* rhombohedral Bi4Ga4CdO (R3m): HISS volume 28.3 Å³ per atom
* orthorhombic HfO2 (Pca2_1): LDA calculated band gap 4.39 eV [lab value: HfO2 (phase not stated): band gap = 5.8 eV (approximate)]
* tetragonal Au5AgPt2 (I4/mmm), -1% [110] uniaxial strain: PET-OMAD-S (machine-learned potential) (remark: without LO-TO splitting) top optical phonon 177 cm⁻¹
* monoclinic Al2Ga2N3P (Cm): RPA@r2SCAN energy of formation -0.72 eV per atom
* hexagonal Be (P6_3/mmc): WC resistivity times mean free path, ρλ (along c) 23.62 10⁻¹⁶ Ω m²
* rhombohedral ZnRh2Ba2 (R-3m), -0.8% (0001) biaxial strain: r2SCAN+SOC density of states within about 0.2 eV of the Fermi level 0.622 states/eV per atom
* MgTiZr2C (P4/mmm), on the lattice of MgScZr2C: r²SCAN mean distance to the nearest neighbour 2.485 Å, mean distance from the Ti site to its 2 nearest neighbours 2.287 Å
* hexagonal BeNaSb (P6_3/mmc): LDA volume 21.8 Å³ per atom [lab value: volume = 23.10 Å³/atom (diffraction)]
* orthorhombic Zn3AuRh2 (Cmmm): optB86b-vdW volume 14.1 Å³ per atom
* trigonal Al3Ga3P2Sb4 (P3m1), +0.75% [11-20] uniaxial strain: r²SCAN lattice constant a 4.177 Å, lattice constant c 20.70 Å, density 4.432 g/cm³, mean distance to the nearest neighbour 2.514 Å, shortest distance from Al to its first shell of neighbours 2.385 Å, longest distance from Al to its first shell of neighbours 2.677 Å
* Heusler Rh2LiSi: HSE06 volume 11.7 Å³ per atom
* SbAsN6 (R3), +1% uniaxial strain along [11-20]: r²SCAN (remark: doubtful) mean electronic relative permittivity 8.948, long-wavelength refractive index (mean over directions) 2.991